{"compound": "Y2Mo2O7", "space_group": "Fd-3m", "system": "at 10 GPa", "method": "TM", "density of states within about 0.4 eV of the Fermi energy [states/eV per atom]": 0.250, "spin polarisation of the electronic states near the Fermi level [%]": 94.07, "highest spin moment of any atom [Bohr magnetons]": 1.697}
{"compound": "GeLiNaO6Te", "space_group": "R3", "method": "DFT-r2SCAN", "effective mass of electrons [mₑ]": 0.50}
{"compound": "calcium disulfide", "space_group": "P-3m1", "method": "r2SCAN+D3(BJ)", "density ρ [g cm⁻³]": 2.481, "mean NN distance [Å]": 2.778, "lattice constant a [Å]": 4.364, "c [Å]": 4.228, "minimum distance from Ca to any other atom [Å]": 2.778}
{"compound": "Ba2InLi6", "space_group": "P-3m1", "system": "+3% strain along [0001], no Poisson relaxation", "method": "r2SCAN+D3(BJ)-ATM", "remark": "doubtful: the k-mesh, or the interpolation on it, may be too coarse", "density of states within about 0.2 eV of the Fermi energy [states/eV per atom]": 0.508}
{"compound": "Co2W", "space_group": "C2/m", "method": "r2SCAN+rVV10", "enthalpy of formation [eV/atom]": 0.21}
{"compound": "Ge3Ru2", "space_group": "C2/c", "experiment": "Ge3Ru2 (Pbcn): volume 14.68 Å³/atom (diffraction)", "method": "DFT-PBEsol", "remark": "doubtful: it relaxed to a cell whose proportions differ from the given one's by over 8%", "mean atomic volume [Å³/atom]": 16.7}
{"compound": "Au8Rh", "space_group": "I4/mmm", "method": "DFT-PBEsol", "enthalpy of formation [eV/atom]": 0.05}
{"compound": "C3Ge3Si5Sn", "space_group": "P3m1", "method": "rSCAN", "enthalpy of formation [eV/atom]": 0.28}